Calculated properties

C$_{28}$H$_{12}$F$_{4}$N$_{4}$O$_{2}$S$_{2}$ (P$\bar{1}$, triclinic), under 3 GPa | HSE06+D3 | a-axis lattice constant: 6.550 Å | unit-cell parameter b: 7.582 Å | unit cell dimension c: 11.27 Å | density: 1.888 g cm⁻³ | average nearest-neighbor distance: 1.233 Å | shortest F nearest-neighbour distance: 1.325 Å [expt.: C28H12F4N4O2S2 (P-1): a = 7.971, b = 11.72, c = 7.066 Å (single crystal, 298 K, single-crystal X-ray diffraction, on the paper's own axes)]
InAl4BP6 (Cm) | rMS-RPBEl | optical absorption threshold at 10 per micron: 3.236 eV | R(589 nm): 28.05 % | refractive index n (λ = 589 nm): 3.251 | k at 589 nm: 0.041 | refractive index n (λ = 193 nm): 1.536 | k at 193 nm: 2.869
C$_{16}$H$_{11}$BrO (P2$_{1}$/c, monoclinic) | DD-PBE0+SOC | calculated E$_{gap}$: 3.7 eV
CdZn$_{3}$O$_{4}$ (R$\bar{3}$m, rhombohedral) | GGA-PBEsol (remark: doubtful: the gap is so narrow that the bands may be inverted) | hole effective mass (harmonic mean over directions): 0.752 m0
Se (C2221), +1% uniaxial strain along [100] | rev-vdW-DF2 | cell volume per atom: 29 Å³ per atom [expt.: unstrained Se (P21/c): volume 30.28 Å³/atom (diffraction)]
CSe2 (Cmce), at 6 GPa | PBEsol+SOC | calculated minimum direct band gap: 0.991 eV
TaTi3 (I4/mmm) | GGA-PBEsol | density of states within about 0.2 eV of the Fermi energy: 1.553 states/eV per atom | ⟨v$_{F}$⟩: 3.043 10⁵ m/s | Hill-averaged shear modulus G$_{H}$: 24.38 GPa | aggregate Young's modulus Y (VRH): 69.02 GPa | C11: 137.9 GPa | C12: 134.0 GPa
Ga$_{2}$Al$_{2}$N$_{3}$As (Cm, monoclinic) | GGA-PBEsol | calculated E$_{gap}$: 0.0 eV
Se$_{2}$Te (C2, monoclinic) | rev-vdW-DF2 | Hill-averaged shear modulus G$_{H}$: 19.12 GPa | aggregate Young's modulus Y (VRH): 47.20 GPa | Poisson's ratio (Voigt–Reuss–Hill average): 0.234
ScB$_{3}$N$_{4}$ (P$\bar{4}$3m, cubic), P$\bar{4}$3m-ordered | B3PW91 | optical absorption threshold at 10 per micron: 5.322 eV | R(589 nm): 16.21 % | refractive index n (λ = 589 nm): 2.348 | k at 589 nm: 0.000 | refractive index n (λ = 193 nm): 3.349 | k at 193 nm: 0.513
AlIn2Ga2N5 (Immm) | SevenNet-0 (machine-learned potential) | cell volume per atom: 11 Å³ per atom
Ni$_{7}$PdIn$_{4}$ (P$\bar{6}$m2, hexagonal) | GGA-PBEsol | ΔE$_{f}$: -0.1 eV atom⁻¹
CdSn$_{4}$S$_{2}$Te$_{3}$ (I4/mmm, tetragonal) | BEEF-vdW | density of states within about 0.2 eV of the Fermi energy: 0.247 states/eV per atom
tolbachite (CuCl$_{2}$) (C2/m, monoclinic) | PET-OMat-S (machine-learned potential) (remark: doubtful: it includes the strain energy of another functional's geometry) | ΔE$_{f}$: -0.7 eV atom⁻¹ [expt.: formation enthalpy -218 kJ/mol (298 K)]
ZnO (P3m1, trigonal), +2.4% strain along the [11$\bar{2}$0] axis, no transverse cell relaxation | LDA | m$_{e}$*: 0.14 m0 [expt.: unstrained ZnO (P63mc): electron mass 0.24 mₑ]
FeSi-type PtAl | r²SCAN | density of states within about 0.2 eV of the Fermi energy: 0.197 states/eV per atom
Lu2CCl2 (R-3m), +1% uniaxial strain along [1-100] | r²SCAN (remark: doubtful) | m$_{e}$*: 0.50 m0
NiPd3InSn (P3m1) | LDA | calculated E$_{gap}$: 0.0 eV
FeCo2Al3 (I4/mmm), I4/mmm order with 67% unlike pairs | GGA-PBEsol | density: 6.239 g cm⁻³ | average nearest-neighbor distance: 2.444 Å | a-axis lattice constant: 3.996 Å | unit cell dimension c: 16.98 Å
Fe$_{4}$PtPd$_{3}$ (C2/m, monoclinic) | GGA-PBEsol | cell volume per atom: 13 Å³ per atom
Hf$_{2}$IrSi$_{2}$ (C2/m, monoclinic) | r²SCAN | shortest Hf nearest-neighbour distance: 2.681 Å | longest center-to-vertex distance in the Hf coordination polyhedron: 3.442 Å
C$_{4}$Te$_{6}$ (P2$_{1}$/c, monoclinic) | DD-RSH-CAM+SOC | calculated minimum direct band gap: 0.984 eV | median optical transition energy: 2.973 eV
BaSrCo$_{4}$O$_{8}$ (P$\bar{3}$, trigonal), +1.5% axial strain in the [0001] direction | BLYP | magnetization M: 0.0 μ_B/atom
NbZrN2 (P-6m2), on the lattice of HfZrN2 | HSE06 | density of states within about 0.2 eV of the Fermi energy: 0.417 states/eV per atom